DFT results

When bulk Sb2S3 (Pnma) is measured, the band gap is 1.7 eV (0 K). At the HSE06@PBE level, a freestanding sheet of Sb$_{2}$S$_{3}$ (C2/m, #12) (1 monolayer) shows a calculated band gap of 1.93 eV. At the PBE0 level, zinc-blende GeC (F$\bar{4}$3m, #216) shows a calculated band gap of 3.29 eV. According to DFT (PBEsol), ordered Al$_{0.5}$In$_{0.5}$N (P4/mmm, #123) has a density of 6.574 g/cm³, a mean distance to the nearest neighbour of 2.205 Å, a mean distance from Al to its 6 nearest neighbours of 2.205 Å and a mean distance from In to its 6 nearest neighbours of 2.205 Å. According to DFT (PBEsol), V$_\text{Ta}^{0}$ in Ta$_{3}$Ni$_{2}$Si (Fd$\bar{3}$m, #227) (supercell of 24 atoms) has a density of states within about 0.4 eV of the Fermi level of 0.873 states/eV per atom. At the MACE-MPA-0 (machine-learned potential) level, RuCoSi$_{4}$ (110) (C2/m, #12) (thickness t = 3.6 Å) shows a surface energy of 1.67 J/m². According to PW91, Si substituting for Al (site 1 of 3) in Ti2Al5 (R-3m) (20% Si) has a density of states within about 0.4 eV of the Fermi level of 0.674 states/eV per atom. According to rev-vdW-DF2, ReAg$_{2}$Cl$_{6}$ (R$\bar{3}$, #148) has a largest spin moment on one atom of 2.260 μB. Measurements on GaTe0.5Se0.5 (alloy, monoclinic, C2/m) find a band gap of 1.8 eV (nanostructure, photoluminescence). At the r²SCAN+rVV10 level, Ga2TeSe (R3m) shows a calculated band gap of 0.66 eV.